Calculated properties

When orthorhombic CsB₃O₅ (P2₁2₁2₁, No. 19) is calculated with PBE0, the theoretical minimum vertical gap between the valence and conduction bands is 7.85 eV. Measurements on it find an optical gap of 7.42 eV (absorption edge).
We ran r2SCAN0 on alpha-ZnLiPO₄ and found that its theoretical bandgap energy is 7.49 eV.
When B11 ZrAg (P4/nmm) is calculated with MS2, the E_form is -0.16 eV/atom.
We ran HSEsol on orthorhombic FeNaO₂ (Pna2₁, No. 33) (remark: in its own antiferromagnetic order) and found that its magnetic moment per atom is 0.00 μ_B/atom. As measured, FeNaO2 (R-3m) has a saturation moment per atom of 1.25 μB (in a saturating field, pulsed-field magnetization to 25 T).
When orthorhombic VAgRb₂S₄ (Fddd, No. 70) is calculated with PBE0, the theoretical bandgap energy is 3.14 eV.
We ran r2SCANh on Rb2ZrF6 (P-3m1) (remark: the highest polar mode's) and found that its zone-center transverse-optic mode frequency ωTO is 505 cm⁻¹.
We ran PBE0 on rutile NiF2 (P42/mnm) and found that its theoretical bandgap energy is 6.77 eV. Measurements on it find a band gap of 9.0 eV.
When tetragonal NiMn (P4/mmm, No. 123) is calculated with HSE06+D3 (remark: D3 may have made this false), the site-resolved spin magnetic moment of Mn is 3.96 μB and the site-resolved spin magnetic moment of Ni is 1.12 μB. Experimentally, NiMn (CuAu type, P4/mmm) has an ordered moment of 3.8 μB (for Mn, 0 K).